Calculated properties

According to DFT-r2SCAN, NiK2O2 (R-3m, No. 166) has an average volume per atom of 24 A^3/atom. Experiment gives NiK2O2 (I4/mmm) a volume of 20.06 Å³/atom (diffraction).

At the r²SCAN+U level, VRh2CrO6 (R3, No. 146) shows a net magnetization of 0.5 μB per atom.